{"formula": "Ca5Pt2", "sg": "C2/c", "case": "(001) surface, 7.5 Å film", "xc": "r2SCAN+SOC", "density of states N(E) averaged over approximately EF ± 0.2 eV [states/eV per atom]": 0.519}
{"formula": "SnO₂", "sg": "Fd3̄m", "xc": "r2SCAN", "ρ_calc [g/cc]": 5.597, "avg. NN distance rNN [Å]": 2.100, "lattice constant a [Å]": 8.944, "average nearest-neighbor distance around O (CN = 3) [Å]": 2.100, "expt.": "SnO2 (tetragonal, hexagonal or orthorhombic): density 6.95 g/cm³"}
{"formula": "NiRuSc₂", "sg": "Fm3̄m", "case": "(110) surface, 8.9 Å thick", "xc": "r2SCAN+rVV10", "electron work function [eV]": 4.05}
{"formula": "NiMo₃", "sg": "Pm3̄n", "xc": "OFR2", "computed band gap [eV]": 0.00}
{"formula": "Y₆GeTe₃Se₂", "sg": "C2/m", "xc": "PET-MAD-S 1.6 (machine-learned potential)", "volume per atom [Å3/atom]": 26.9}
{"formula": "ZnCa₂NAs", "sg": "P2₁/m", "xc": "PET-OMAD-S+D3(BJ) (machine-learned potential)", "volume per atom [Å3/atom]": 18.2}
{"formula": "GaPd₆Ca₂", "sg": "C2/m", "case": "Cu replacing Pd (11-fold site), 1 of 24 replaced", "xc": "HSE06", "substitutional energy [eV]": 0.61}
{"formula": "Bi2Pd", "sg": "Fm-3m", "xc": "MGGAC", "density of states N(E) averaged over approximately EF ± 0.2 eV [states/eV per atom]": 0.355, "Fermi-surface average of vF [10⁵ m/s]": 8.123}
{"formula": "Hg₂Yb", "sg": "P6/mmm", "case": "Sc replacing Yb, 1 of 12 replaced", "xc": "PBEsol", "substitutional energy [eV]": 0.45}
{"formula": "GaNi₂V", "sg": "P6₃/mmc", "case": "neutral Ga vacancy, cell size N_atoms = 32", "xc": "BEEF-vdW", "density of states N(E) averaged over approximately EF ± 0.4 eV [states/eV per atom]": 0.885}
{"formula": "ZnMgGe₄O₁₀", "sg": "C2", "xc": "PBEsol", "mixing enthalpy with respect to C2/c MgGe₂O₅ and C2/c ZnGe₂O₅ [meV atom⁻¹]": 0.207}
{"formula": "ScSCl", "sg": "Pmmn", "case": "ultrathin sheet, 3-layer", "xc": "SevenNet-0+D3(BJ) (machine-learned potential)", "energy of cleavage [J/m2]": 0.19}
{"formula": "Ti3IrCo2", "sg": "P-3m1", "case": "(10-10) surface, 7.3 Å film", "xc": "vdW-DF-cx", "remark": "doubtful", "maximum spin magnetic moment on a single atom [Bohr magnetons]": 0.004}
{"formula": "LaLu₃O₄Bi₄S₈", "sg": "I4mm", "xc": "r2SCAN+D3(BJ)", "formation energy per atom [eV/atom]": -1.95}
{"formula": "RhVSb", "sg": "F4̄3m", "case": "(110) surface, 6.4 Å thick", "xc": "LDA", "electron work function [eV]": 4.47}
{"formula": "Al₄InSb₅", "sg": "I4̄m2", "case": "neutral Al-on-Sb antisite defect (site 3 of 3), cell size N_atoms = 30", "xc": "PBEsol", "remark": "doubtful", "net spin magnetisation per cell [Bohr magnetons]": 0.152, "maximum spin magnetic moment on a single atom [Bohr magnetons]": 0.024}
{"formula": "tolovkite (IrSbS)", "sg": "P2₁3", "xc": "r2SCAN", "formation energy per atom [eV/atom]": -0.60}
{"formula": "MnScCsBr₆", "sg": "P312", "xc": "MACE-MPA-0 (machine-learned potential)", "B0 [GPa]": 15}
{"formula": "Ti4CrN5", "sg": "I4/mmm", "case": "(110) surface, 8.4 Å film", "xc": "PBEsol", "remark": "not the ground state", "electron work function [eV]": 3.09}
{"formula": "PtAgCu5Al", "sg": "R3m", "case": "(11-20) surface, 6.2 Å film", "xc": "HSE06", "remark": "doubtful", "density of states N(E) averaged over approximately EF ± 0.2 eV [states/eV per atom]": 0.279}
{"formula": "CuAu₅Ca₆", "sg": "C2/m", "case": "neutral Cu-on-Ca antisite defect (next to 6 Au and 2 Cu), vs. pure elements, 36 atoms/cell", "xc": "r2SCAN+SOC", "remark": "doubtful: it includes the strain energy of another functional's geometry", "energy of formation [eV]": 1.36}
{"formula": "AgAuMg₂", "case": "thin (110)-oriented layer, thickness ≈ 9 Å", "xc": "r2SCAN", "density of states N(E) averaged over approximately EF ± 0.2 eV [states/eV per atom]": 0.326}
{"formula": "AlCuSe₂", "sg": "C2", "xc": "optB88-vdW", "volume per atom [Å3/atom]": 22.2, "expt.": "AlCuSe2 (I-42d): volume 21.54 Å³/atom (diffraction)"}
{"formula": "ZnCu₂SiSe₄", "sg": "Pmn2₁", "case": "B replacing Si, 1 of 4 replaced", "xc": "r2SCAN", "lattice constant a [Å]": 7.632, "b [Å]": 6.736, "c lattice constant [Å]": 6.417, "average distance from the dopant site to its 4 nearest neighbors [Å]": 2.094, "volume change per atom [%]": -2.420}
{"formula": "Rh₂Mo", "sg": "Pnma", "case": "(001) surface, 4.1 Å thick", "xc": "HISS", "electron work function [eV]": 3.99}
{"formula": "CdSn₂Te₃", "sg": "Fmmm", "xc": "PBEsol", "volume per atom [Å3/atom]": 29.6}
{"formula": "HgTlCl₃", "sg": "Pnma", "case": "(010) surface, 8.6 Å thick", "xc": "HSE06", "ionization potential [eV]": 7.27}
{"formula": "Co₅Nb₄Sb₅", "sg": "I4̄", "xc": "HSE06", "computed largest energy gap near the Fermi level [eV]": 1.501, "computed energy of the lowest unoccupied state relative to the highest occupied state [eV]": 1.501}
{"formula": "Ru2Ni3Si5", "sg": "Cmmm", "xc": "HSE06", "formation energy per atom [eV/atom]": -0.48}
{"formula": "AlGaFe₃", "sg": "R3̄m", "xc": "r2SCAN", "net spin moment [μB per atom]": 1.28}
{"formula": "Ga₂Te₅", "sg": "I4/m", "case": "Be replacing Te (4-fold site), 1 of 20 replaced", "xc": "HSE06", "computed largest energy gap near the Fermi level [eV]": 1.467, "computed energy of the lowest unoccupied state relative to the highest occupied state [eV]": 1.467, "expt.": "Ga2Te5 (I4/m): smallest direct gap 1.36 eV (film, optical absorption corrected for scattering)"}
{"formula": "AgSrTeF", "sg": "P4/nmm", "xc": "HSE06", "lattice constant a [Å]": 4.346, "c lattice constant [Å]": 9.703, "ρ_calc [g/cc]": 6.199, "avg. NN distance rNN [Å]": 2.716, "minimum nearest-neighbour distance [Å]": 2.536, "expt.": "a = 4.34 Å"}